Simulation summary

[PBE] B1 ScN: volume = 11.5 Å³/atom [measured: volume 11.39 Å³/atom (diffraction)]
[PET-OMat-S (machine-learned potential)] AlSb in F-43m, +1% biaxial strain in the (001) plane: volume = 30.5 Å³/atom [measured: unstrained AlSb (F-43m): volume 28.86 Å³/atom (diffraction)]